formula & symmetry & system & functional & remark & result & measured \\
\hline
rocksalt TiN & #225 & (001) in-plane biaxial strain of +2.25% & PET-OMAD-S (machine-learned potential) & - & lowest zone-centre optic mode frequency (negative when imaginary) 471.6 cm-1 & - \\
BAl$_{2}$P$_{2}$As & #44 & - & DFT-r2SCAN & - & directionally averaged hole effective mass (harmonic mean) 0.285 m₀ & - \\
ZrMoCN & #164 & - & DFT-PBEsol & - & density of states N(E) averaged over approximately E$_{F}$ ± 0.2 eV 0.577 states/eV per atom & - \\
Ti$_{3}$Sn & #221 & uniaxial [001] strain of +0.75% & DFT-PBE & - & lowest zone-centre optic mode frequency (negative when imaginary) 152.7 cm-1 & - \\
FeGeO$_{3}$ & #15 & (001) in-plane biaxial strain of +3% & DFT-PBE & - & longest Fe–neighbour distance in the first coordination sphere 2.496 Å; strain along the (001) plane normal -1.143 % & - \\
Mo$_{2}$Re$_{2}$S$_{7}$Se & #156 & (0001) in-plane biaxial strain of +4.5% & DFT (LDA) & - & density of states N(E) averaged over approximately E$_{F}$ ± 0.4 eV 0.452 states/eV per atom & - \\
FePtPdNi & P2/m & +4.5% uniaxial strain along [100] & PET-OMat-S (machine-learned potential) & - & strain energy per atom 21.45 meV per atom; longitudinal stress in uniaxial tension (+) or compression (−) 11.58 GPa & - \\
In$_{4}$Al$_{2}$P$_{5}$As & #25 & - & PET-MAD-S 1.6 (machine-learned potential) & - & polycrystalline shear modulus in the Voigt-Reuss-Hill approximation 34.38 GPa; E$_{VRH}$ 88.19 GPa; Poisson's ratio (Hill) 0.283; Vickers hardness (empirical model) 5.191 GPa; longitudinal acoustic velocity (polycrystalline average) 5.178 km s⁻¹; speed of sound (shear waves, polycrystal) 2.849 km s⁻¹ & - \\
Zn$_{2}$SSe & #115 & - & AM05 & - & electron band mass 0.14 m₀ & - \\
PbSnO2 & P4mm & +0.5% uniaxial strain along [110] & DFT (LDA) & - & electron band mass 0.24 m₀ & - \\
CoAl$_{3}$ & #123 & - & MACE-MPA-0 (machine-learned potential) & - & atomic volume 14.0 Å^3/atom & - \\
BaZrFe$_{4}$P$_{4}$ & #12 & (100) plane strained biaxially by +1.6%, remaining dimensions unchanged & DFT-PBE & doubtful & strain energy per atom 8.335 meV per atom & - \\
MgZn$_{3}$S$_{4}$ & #215 & - & HSE06@PBE & - & calculated band gap 3.36 eV & Zn0.75Mg0.25S (alloy, P63mc): band gap = 3.95 eV (film, 300 K, optical transmission) \\
Ga$_{4}$Se$_{3}$S & #156 & (0001) plane strained biaxially by -3.6%, remaining dimensions unchanged & PBE0@PBE & - & calculated minimum direct band gap 3.204 eV & - \\
cubic AlAs & - & (001) in-plane biaxial strain of -3% & DFT-PBE & - & atomic volume 22.8 Å^3/atom & unstrained AlAs (F-43m): volume = 22.67 Å³/atom (diffraction) \\
Pb2HfRuO6 & No. 12 & - & SevenNet-0 (machine-learned potential) & - & polycrystalline shear modulus in the Voigt-Reuss-Hill approximation 59.29 GPa; E$_{VRH}$ 159.0 GPa; Poisson's ratio (Hill) 0.341; longitudinal acoustic velocity (polycrystalline average) 5.003 km s⁻¹; speed of sound (shear waves, polycrystal) 2.457 km s⁻¹; θ$_{D}$ from elastic constants 346.2 K & - \\